Simulation summary

1. In5AlP3As3 (P1), neutral P vacancy (site 3 of 3), 24-atom cell, from the pure elements: DFT-PBEsol formation energy 2.52 eV
2. Ta2VO6 (P42/mnm), Co substituting for Ta, 1 in 8: hybrid DFT (HSE06) (remark: not the ground state) calculated largest eigenvalue gap in the neighborhood of the Fermi level 1.512 eV, calculated gap between the highest occupied and lowest unoccupied levels 0.000 eV, total magnetic moment per cell 12 μB, largest on-site spin moment 2.692 μB
3. full-Heusler HfNi$_2$Sn (Fm$\bar{3}$m), Nb on the Hf site, 1 in 8: hybrid DFT (HSE06) N(E) within ~0.4 eV of E$_F$ 0.304 states/eV per atom
4. Sn$_4$O$_3$Se$_3$Te$_2$ (Pm): DFT-PBEsol N(E) within ~0.4 eV of E$_F$ 0.224 states/eV per atom
5. SrZnO2 (Pnma), (100) surface, 8.7 Å film: HSE03 (remark: doubtful: the cells may differ in a second way, such as a distortion that only some of them made, so their differences needn't come from the stated change) calculated VBM–CBM gap 2.43 eV; vs experimental value: SrZnO2 (Pnma): band gap 3.95 eV (nanostructure, optical absorption edge)
6. ScSe2, neutral Se vacancy (4-fold site) in a sheet, 36-atom cell: HISS E$_{vac}$ − E$_{VBM}$ 6.86 eV
7. Zr3AlC2 MAX phase (P63/mmc), Mo substituting for Al, 1 in 6: r²SCAN+SOC N(E) within ~0.4 eV of E$_F$ 0.326 states/eV per atom
8. SrCa$_2$Zn$_2$, slab model of the (100) surface, about 9 Å thick (on the ordered crystal's own axes), with Ba for the outermost Ca: DFT (r2SCAN) work function 2.44 eV
9. K$_2$Ag$_2$GeSe$_4$ (Fddd), (010) surface, 13.7 Å film: PBEsol+D3(BJ) EA 3.76 eV
10. CuNiIrS$_4$ (Imma): SG4 N(E) within ~0.4 eV of E$_F$ 0.513 states/eV per atom
11. CsI$_4$ (P2$_1$/c), (001) surface, 20.4 Å film: DFT (r2SCAN) mean nearest-neighbour distance 3.092 angstrom, z$_{max}$ − z$_{min}$ of the slab's atomic positions 19.65 angstrom, separation of the closest pair of atoms 2.807 angstrom
12. Sr$_6$SiSn$_2$ (P$\bar{6}$2m), (10$\bar{1}$0) surface, 7.5 Å film: hybrid DFT (HSE06) calculated VBM–CBM gap 0.00 eV
13. Sr$_3$YZn$_4$ (P4/mmm), neutral Zn vacancy (5-fold site), 32-atom cell, from the pure elements: PET-OMat-S (machine-learned potential) formation energy 1.10 eV
14. Ba$_5$Mg (P4/mmm): PET-MAD-S 1.6 (machine-learned potential) V/N 57.4 A^3/atom
15. VCrGe$_2$O$_8$ (Imm2): DFT-PBEsol bulk modulus 241 GPa
16. ScAuAg, slab model of the (110) surface, about 7 Å thick, with Pd for the outermost Ag: hybrid DFT (HSE06) work function 3.82 eV